DFT results

| Formula | Symmetry | Case | Method | Result | observed |
|---|---|---|---|---|---|
| LiZnPO4 (lithium zinc orthophosphate) | I-4 | +0.5% uniaxial strain parallel to [100] | DFT-PBEsol | average volume per atom 11.9 A^3/atom | unstrained LiZnPO4 (Cc): volume 11.97 Å³/atom (diffraction) |
| Mn6Zn2CN | Fm-3m | - | DFT-HSE06 | electronic DOS in a window of about ±0.4 eV centered on the Fermi energy 0.183 states/eV per atom; spin polarization around the Fermi energy -10.54 %; maximum site-projected spin moment 3.715 μ_B; mixing enthalpy with respect to Pm-3m Mn3ZnC and Pm-3m Mn3ZnN -31.95 meV per atom | - |